Computed values

| Formula | Space group | Case | Method | Remark | Result | expt. |
|---|---|---|---|---|---|---|
| LaAu2Zn3 | P6/mmm | - | DFT-PBEsol | without LO-TO splitting | highest Γ-point phonon frequency 202 cm⁻¹ | - |
| NiCuAl | Cmcm, no. 63 | - | DFT-PBEsol | without LO-TO splitting | highest Γ-point phonon frequency 344 cm⁻¹ | - |
| K2CdBr4 | C2/m, no. 12 | - | vdW-DF2 | - | conduction-band effective mass 0.35 m0 | - |
| La3Pb2Ga | P-3m1, no. 164 | - | DFT-PBEsol | - | formation energy per atom -0.53 eV atom⁻¹ | - |
| Gd2MnNi2 | Immm | - | DFT-PBEsol | - | volume per atom 17.7 Å3/atom | - |
| BeHg3S2Se2 | Fmm2, no. 42 | (001)-plane biaxial strain: -1% | SevenNet-0+D3(BJ) (machine-learned potential) | - | volume per atom 23.6 Å3/atom | - |
| HfAg5 | P4/mmm | - | DFT-r2SCAN | - | theoretical density 11.06 g cm⁻³; average nearest-neighbour interatomic distance 2.900 Å; cell parameter a 2.976 Å; cell parameter along the c axis 12.17 Å; mean distance between the hafnium site and the 12 closest atoms 2.989 Å | - |
| NdNiSi3 | I4mm, no. 107 | - | PBEsol+U | - | net magnetization 0.61 μB per atom | - |
| RhCu3 | Pmm2, no. 25 | - | AM05 | - | volume per atom 12.0 Å3/atom | - |
| InGaSeTe | P3m1 | -1% biaxial strain in the (0001) plane | DD-r2SCANH+SOC | - | calculated band gap Eg 0.98 eV | - |
| Ti2CoGa3 | P4/mmm, no. 123 | - | DFT-PBEsol | - | volume per atom 13.9 Å3/atom | - |
| TiCoPtGa | I-4m2, no. 119 | under 2 GPa | TM | - | electronic DOS in a window of about ±0.2 eV centered on the Fermi energy 0.336 states/eV per atom; average vF 2.375 10⁵ m/s | - |
| Cu2InGaO4 | C2/m | - | LDA+U | - | conduction-band effective mass 0.39 m0 | - |
| NaNbO3 | R3m, no. 160 | - | r2SCAN+D3(BJ)-ATM | - | frequency of the highest optical mode at Γ in the computed cell 956.5 cm⁻¹ | - |
| Cd3PClI2 | Pm, no. 6 | - | DFT-r2SCAN | - | volume per atom 35.0 Å3/atom | - |
| BeCd4Se3Te2 | Imm2, no. 44 | - | DFT-PBEsol | without LO-TO splitting | highest Γ-point phonon frequency 435 cm⁻¹ | - |
| SrNiSeO6 | P312, no. 149 | under 6 GPa | DFT-r2SCAN | - | cell parameter a 4.789 Å; cell parameter along the c axis 5.304 Å; theoretical density 5.064 g cm⁻³; average nearest-neighbour interatomic distance 1.864 Å; shortest Ni nearest-neighbour distance 1.843 Å; maximum first-shell Ni–neighbour separation r_max 1.843 Å | - |
| Cd4SSe2Te | Cmmm, no. 65 | - | DFT-r2SCAN | - | volume per atom 23.5 Å3/atom | - |
| MoRh2 | Cmcm, no. 63 | constrained to the MoPd2 lattice | optB88-vdW | - | electronic DOS in a window of about ±0.2 eV centered on the Fermi energy 1.050 states/eV per atom | - |
| Ga2AlPBi2 | Imm2, no. 44 | - | PET-OMAD-S (machine-learned potential) | - | VRH shear modulus G 22.71 GPa; Hill-averaged Young's modulus 59.20 GPa; isotropic Poisson ratio (VRH) 0.303; longitudinal wave speed cL in a polycrystal 3.596 km s⁻¹; transverse sound velocity vt of the polycrystalline aggregate 1.910 km s⁻¹; θD^el 210.9 K | - |
| GdHAt2 | P63/mmc | on the lattice of LuHAt2 | MGGAC | - | largest on-site spin moment 6.836 μ_B | - |
| HfSnO4 | Cmmm, no. 65 | (100)-plane biaxial strain: -1.5% | DFT-r2SCAN | - | volume per atom 12.0 Å3/atom | - |
| orthorhombic YInO3 | - | under 6 GPa | HISS+SOC | - | volume per atom 12.3 Å3/atom | YInO3 (P63cm) at ambient pressure: volume 13.86 Å³/atom (diffraction) |
| SrCaSF2 | I4mm, no. 107 | 1/1 superlattice | r2SCAN+D4 | - | static dielectric constant κ 13.8 | - |